Q: What does PBE give for trigonal Ti4Al2CN(11-20) surface (#164) (film 6.1 angstroms in thickness)?
A: The E_vac − EF is 3.30 eV.

Q: What does PET-MAD-S 1.6 (machine-learned potential) give for a cadmium substitutional on aluminum (CdAl) (next to 6 Ni) in trigonal PtNi2CuAl6 (#156) (1/18 substitution)?
A: The energy of substitution is 1.54 eV.

Task: estimate the rSCAN result for hexagonal CsRbNi2Cl6 (#187).
Answer: magnetic moment per atom 0.40 Bohr magnetons per atom

Task: estimate the PBE result for rhombohedral LiCrSSe(11-20) surface (#160) (film 5.4 angstroms in thickness).
Answer: mean NN distance 2.380 angstrom, vertical distance between the film's topmost and bottommost nuclei 3.770 angstrom and minimum interatomic distance 2.298 angstrom

Q: What does LDA give for orthorhombic In4NAs2Sb (#25)?
A: The mean density of states in a window of roughly ±0.4 eV centred on EF is 0.179 states/eV per atom.

As measured, HgTe (F-43m) has a formation enthalpy of -7.6 kcal/mol (298 K).
Q: What does PET-OMAD-S (machine-learned potential) give for HgTe (P3221)?
A: The heat of formation is -0.10 eV per atom.

Experimentally, AgCl (Fm-3m) has a band gap of 3.25 eV (NaCl structure, indirect, at low temperature).
Q: What does revTPSS give for B1 AgCl?
A: The theoretical largest gap near EF is 0.939 eV and the theoretical energy gap between occupied and unoccupied states is 0.939 eV.

Task: estimate the PET-MAD-S 1.6 (machine-learned potential) result for trigonal HgZnSSe (#156).
Answer: V/N 24.3 Å3/atom

Q: What does PBEsol give for tetragonal BNbO4(110) surface (#141) (film 6.7 angstroms in thickness)?
A: The E_vac − E_CBM is 5.25 eV.

In the lab, CsPbI3 (orthorhombic perovskite, Pnma) shows an ionisation energy of 6.25 eV (film, UPS with fitted band onset).
Task: estimate the HSE06@PBE result for yellow-phase CsPbI3(010) surface (film 4.8 angstroms in thickness).
Answer: ionisation energy 6.48 eV

Task: estimate the PBEsol result for orthorhombic HfSiO4(100) surface (#31) (film 6.0 angstroms in thickness) (remark: doubtful).
Answer: γ_surf 0.71 J/m2

Task: estimate the PW91 result for the (001) surface of CrB-type VB (Cmcm) (8.9 Å film).
Answer: mean density of states in a window of roughly ±0.2 eV centred on EF 0.464 states/eV per atom

Q: What does PBE give for Ti substituting for Nb in Ba3SrNb2O9 (P-3m1) (1 in 4) (remark: doubtful: the moment doesn't fit the electron count, so bands are partly filled on this k-mesh)?
A: The theoretical largest gap near EF is 2.909 eV and the theoretical energy gap between occupied and unoccupied states is 0.000 eV.

Task: estimate the PBEsol result for a chlorine substitutional on carbon (ClC) (next to 5 Ti and 1 Zr) in tetragonal TiZrCN (#99) (1/8 substitution).
Answer: mean density of states in a window of roughly ±0.4 eV centred on EF 0.331 states/eV per atom

Q: What does PBEsol give for monoclinic Sc2In2AlN5(100) surface (#12) (film 18.3 angstroms in thickness)?
A: The E_vac − EF is 5.12 eV.

Task: estimate the WC result for AuCu3-type YIn3 (remark: doubtful).
Answer: mean density of states in a window of roughly ±0.2 eV centred on EF 0.469 states/eV per atom and mean Fermi velocity ⟨vF⟩ 6.418 10⁵ m/s

Task: estimate the HSE06@PBE result for the (010) surface of SrCa3O4 (C2/m) (6.9 Å film).
Answer: ionisation energy 4.76 eV

Q: What does PBE give for the (110) surface of VNiSi (F-43m) (7.8 Å film)?
A: The E_vac − E_CBM is 4.76 eV.

Task: estimate the PBEsol result for the (010) surface of GeSi2N4 (P21/m) (5.9 Å film).
Answer: E_vac − E_CBM 4.55 eV

Task: estimate the r2SCAN+rVV10 result for tetragonal Lu2Si4TaNbO16 (#115) (remark: doubtful: it includes the strain energy of another functional's geometry).
Answer: heat of formation -3.33 eV per atom

Q: What does PBE give for trigonal TaMoN2(10-10) surface (#164) (film 9.9 angstroms in thickness) (remark: doubtful: it includes the strain energy of another functional's geometry)?
A: The γ_surf is 1.96 J/m2.

Task: estimate the LDA result for a neutral arsenic-on-gallium antisite (AsGa) (site 3 of 3) in rhombohedral Ga5AlAs6 (#146) (periodic cell with 48 atoms) (remark: doubtful).
Answer: net μ_spin per cell 0.000 μB

Q: What does LAK give for a sulfur substitutional on nitrogen (SN) in trigonal Al2NP (#156) (1/9 substitution)?
A: The theoretical largest gap near EF is 0.371 eV and the theoretical energy gap between occupied and unoccupied states is 0.000 eV.

Task: estimate the PBE result for a bromine substitutional on tellurium (BrTe) (next to 2 Ag and 4 Sc) in tetragonal NaAgSc2Te4 (#123) (1/16 substitution).
Answer: mean density of states in a window of roughly ±0.4 eV centred on EF 0.304 states/eV per atom

In the lab, undoped SnS2 (4-layer polytype, P63mc) shows a band gap of 2.22 eV (optical absorption).
Task: estimate the PBE+D3(BJ) result for Cl substituting for S (site 2 of 2) in 4H-SnS2 (P63mc) (1 in 16) (remark: doubtful).
Answer: theoretical largest gap near EF 1.018 eV

Task: estimate the PBE result for triclinic TaNbV2O8 (#2).
Answer: mean separation ⟨d⟩ between vanadium and its 6 closest neighbors 2.020 angstrom

In the lab, ZnSnO3 (phase not stated) shows a band gap of 3.5 eV (1e+20 carriers per cm³).
Task: estimate the PBE result for monoclinic ZnSnO3(100) surface (#12) (film 19.0 angstroms in thickness).
Answer: theoretical band gap 0.54 eV

Task: estimate the HSE06 result for monoclinic Cd2Zn3Se3Te2 (#8).
Answer: theoretical largest gap near EF 0.949 eV and theoretical energy gap between occupied and unoccupied states 0.949 eV

Q: What does PBE give for tetragonal MnFeNi2 (#123)?
A: The largest on-site spin moment is 2.761 μB.

Task: estimate the PBEsol result for the (010) surface of TaNb (Cmmm) (18.6 Å film).
Answer: E_vac − EF 4.70 eV

Q: What does PBE give for a neutral zirconium vacancy (VZr) in orthorhombic HfZrTiN3 (#44) (supercell size: 30 atoms, reference: pure elements) (remark: doubtful: it includes the strain energy of another functional's geometry)?
A: The defect formation energy is 2.36 eV.

Task: estimate the r2SCAN+rVV10 result for Zr substituting for Ti (3-fold site) in Ti3AlC2 (P63/mmc) (1 in 24).
Answer: mean density of states in a window of roughly ±0.4 eV centred on EF 0.295 states/eV per atom